Simulation summary

According to LDA, a sheet of TaTe2 (+1.5% biaxial strain in its plane) has a mean nearest-neighbour distance of 2.769 angstrom, a thickness between the outermost atoms of 3.588 angstrom, a shortest Ta–neighbor distance in the first coordination shell of 2.769 angstrom and a longest Ta–neighbour distance in the first coordination sphere of 2.769 angstrom.
According to SevenNet-0 (machine-learned potential), rutile vanadium dioxide (No. 136) (remark: doubtful: it relaxed to a cell whose proportions differ from the given one's by over 8%) has a V/N of 10 A^3/atom. Measurements on it find a volume of 9.77 Å³/atom (diffraction).
At the PBE+D3 level, a sheet of SrBi2O4 (+1.5% biaxial strain in its plane) shows an electron affinity (EA) of 1.9 eV.
At the PBEsol level, the Ta-Ir-Co compound TaIrCo2 (No. 123) shows a softest optical mode frequency at q = 0 (negative if unstable) of 127.5 cm^-1.